Simulation summary

ScZrP₂ (space group P4/mmm), spin-orbit: if heavy by isotropic Eliashberg theory in r2SCAN => Tc (isotropic Migdal–Eliashberg) 0.2 K
Li₁₆Cu₅Al₁₁ (space group F-43m) by r2SCAN, from the optical spectrum => free-carrier plasma frequency ωp 4.62 eV
Mn₂Pd₅Sn (space group Pbam) by r2SCAN => formation energy per atom -0.5 eV per atom
LaNiO₂(O₂) (space group P-1) by Boltzmann equation in r2SCAN+U (remark: without scattering by spins) => ratio of maximum to minimum directional lattice thermal conductivity at 300 K from the Boltzmann transport equation with r2SCAN+U 2.01, κ_lat along the lowest-conductivity axis (T = 300 K, BTE, r²SCAN+U) 5.09 W/m-K, κl,avg (300 K, phonon BTE, r2SCAN+U) 7.20 W/m-K, average κ_lat (r2SCAN+U, 300 K, grain size 50 nm) 4.5 W/m-K
ScTa₃C₄ (space group Pm-3m) by r2SCAN => average volume per atom 11 Å³ per atom
CuH (space group P63mc) by r2SCAN => net magnetic moment μ 0.0 μ_B/atom
Bi2FeCrO6 (space group P21) by r2SCAN+U => G 72 GPa, Young's modulus of elasticity 179 GPa
Ba₂N (space group P-6m2) by rev-vdW-DF2 => average volume per atom 34 Å³ per atom [experiment: Ba2N (R-3m): volume 35.03 Å³/atom (293 K, diffraction)]
NaSnCl3 (space group R3c) by r2SCAN+rVV10 => maximum thickness-extensional electromechanical coupling k_t² 37.0 %, maximum longitudinal piezoelectric strain coefficient 86.7 pC/N, e33,max 0.96 C/m2, maximum effective transverse piezoelectric coefficient e31,f 0.63 C/m2, largest g33 over all crystal orientations 528.3 mV m/N, (e31,f²/ε)_max 3.1 GPa
SrNiH₃ (space group Pm-3m), start: r²SCAN by G0W0@r2SCAN => Fermi-level renormalisation factor Z from single-shot GW on r²SCAN 0.59, G0W0 band narrowing at the Fermi level (r2SCAN starting point) 18 %, width of the occupied bands in r²SCAN-based single-shot GW 2.58 eV
Ba2SrC6F5 (space group P-6m2), compare: mixture by RPBE => RPBE equilibrium volume 14.18 Å³ per atom, E_form (GGA-RPBE) -1.968 eV per atom
Ba₄PdAs₂ (space group R-3m) by r2SCAN+rVV10 => phonon mean free path at which the normalized cumulative κL reaches 0.5 (BTE with r2SCAN, T = 300 K) 14.4 nm, fractional four-phonon contribution to the inverse lifetime of heat-carrying phonons at 300 K from Boltzmann transport theory at the r2SCAN level 9.8 %
La(N3)F2 (space group P21/m) by r2SCANh => high-frequency dielectric constant 2.64, frequency of the softest optical mode at the Brillouin-zone center 100 cm-1, ω_max(Γ) with LO–TO splitting 2329 cm-1
DyThNi₃P₃O (space group P4/nmm) by r2SCAN => bulk modulus B0 164 GPa
Cd4ZnTe5 (space group R3m) by phonons at Γ and the response to a field (r2SCAN+rVV10) => static dielectric constant εs (AMSET input) 10.6, effective polar-mode energy Epo 21 meV
Sr₂CeO₄ (space group Pbam) by r2SCAN => G 50 GPa, Young's modulus of elasticity 129 GPa